InCuLa<sub>2</sub>S<sub>5</sub> (space group Pnma) was studied in DFT-r2SCAN, where its volume equals 21.6 Å³ per atom. Within DFT-HSE06, GaInAg<sub>2</sub>Te<sub>4</sub> (space group I-4) is found to have a computed least direct gap of 1.08 eV and a computed band gap with spin-orbit coupling of 0.85 eV. Measurements on AgGa0.5In0.5Te2 (alloy, I-42d) find a band gap of 1.14 eV (film, optical absorption) and a band gap of 1.12 eV (film, 295 K, optical absorption edge). pyrochlore Nd<sub>2</sub>Ce<sub>2</sub>O<sub>7</sub> was studied in DFT-HSE06 (remark: 4f moments left out), where its net moment equals 0.00 μB per atom. La31Cr (space group Pm-3m) was studied in DFT-PBEsol, where its volume equals 32.9 Å³ per atom. Within DFT-r2SCAN, Ag8Se (space group I4/mmm) is found to have a shear modulus of 23 GPa and a Young's modulus of 65 GPa. Mo<sub>4</sub>SrO<sub>12</sub> (space group Im-3m) was studied in r2SCAN+U, where its density equals 4.88 g/cm³, its energy above competing phases equals 91 meV/atom and its states at Fermi level equals 0.17 per eV per atom. The (11-1) surface of Cs4Fe2O5 (space group C2/c) was studied in DFT-r2SCAN, where its ionization potential equals 2.26 eV. hafnium germanate (space group I4<sub>1</sub>/amd) was studied in DFT-r2SCAN, where its density equals 7.52 g/cm³, its energy above competing phases equals 20 meV/atom and its cohesive energy equals 6.41 eV/atom. ZrVTc (space group Imma) was studied in DFT-r2SCAN, where its net moment equals 0.00 μB per atom. Within DFT-HSE06, sulvanite-type copper tantalum selenide is found to have a complexity factor of the holes in HSE06 of 2.0, a hole mass in HSE06, in the lightest direction of 0.73 mₑ, a hole mass in HSE06, in the heaviest direction of 0.73 mₑ, a least vertical distance from the holes' band to the next, near its edge, in HSE06 of 0.00 eV, an assured complexity factor of the holes in HSE06 of 2.0 and an assured density-of-states mass of the holes in HSE06 of 1.18 mₑ. Rh<sub>2</sub>Ni<sub>3</sub> (space group R-3m) was studied in DFT-r2SCAN, where its shear modulus equals 120 GPa and its Young's modulus equals 308 GPa. pentaniobium trisilicide (space group I4/mcm) was studied in DFT-PBEsol, where its bulk modulus equals 208 GPa. chalcopyrite BeSiP<sub>2</sub> was studied in DFT-HSE06, where its computed band gap equals 1.85 eV. Y3Ni7Ge4 (space group C2/m) was studied in DFT-r2SCAN, where its bulk modulus equals 136 GPa. Rb<sub>4</sub>OI<sub>2</sub> (space group I4/mmm) was studied in r2SCAN+rVV10, where its bulk modulus equals 16 GPa. HgCu<sub>2</sub>GeTe<sub>3</sub>S (space group Cm) was studied in DFT-HSE06, where its computed least direct gap equals 0.45 eV and its computed band gap with spin-orbit coupling equals 0.24 eV.